Calculated properties

| Formula | Space group | System | observed | Theory | Remark | Result |
|---|---|---|---|---|---|---|
| rhombohedral CaTaN2 | R-3m, no. 166 | - | - | HSE03+SOC | - | DOS near EF (about ±0.2 eV) 0.282 states/eV per atom; mean magnitude of the group velocity on the Fermi surface 6.641 10⁵ m/s |
| monoclinic LuBiO4 | C2/c, no. 15 | V_{Lu}^×, relative to the pure elements, supercell of 24 atoms | - | HSE | - | defect formation energy 15.44 eV |
| rhombohedral BaSrPtSi | R3m, no. 160 | - | - | GGA-PBEsol | - | softest optical mode frequency at q = 0 (negative if unstable) 65.63 cm⁻¹ |
| SrCuO2 | Cmcm | Rb substituting for Sr, 12.5% Rb | - | r²SCAN | - | DOS near EF (about ±0.4 eV) 0.164 states/eV per atom |
| monoclinic BaSr2TeS2 | Cc, no. 9 | - | - | MACE-MPA-0 (machine-learned potential) | - | B0 38 GPa |
| triclinic In2SiS2Se | P-1, no. 2 | - | - | rVV10 | - | B0 20 GPa |
| Pb4AsSbBr2 | P2/m | Te substituting for Br (site 2 of 2), 1 in 8 | - | HSE | - | computed energy separation between the highest filled and lowest empty states 0.000 eV |
| tetragonal Ca4Mg(100) surface | I4/m, no. 87 | 9.6 Å slab | - | GGA-PBEsol | - | surface energy per unit area 0.61 J/m² |
| 2H-WTe2 | P63/mmc | - | WTe2 (Pmn21): band gap = 0.07 eV (nanostructure, 1 layer, micro-focus laser ARPES at 30-40 K) | HSE | - | computed largest energy gap near the Fermi level 1.243 eV; computed energy separation between the highest filled and lowest empty states 1.243 eV |
| orthorhombic La2RhPdGe4(110) surface | Amm2, no. 38 | 7.7 Å slab | - | HISS | doubtful: it includes the strain energy of another functional's geometry | surface energy per unit area 1.22 J/m² |
| VMoSn3Te10 | Cm | - | - | GGA-PBEsol | - | ΔEf -0.14 eV per atom |
| hexagonal NbS | P-6m2, no. 187 | - | - | HSE | - | DOS near EF (about ±0.4 eV) 0.497 states/eV per atom |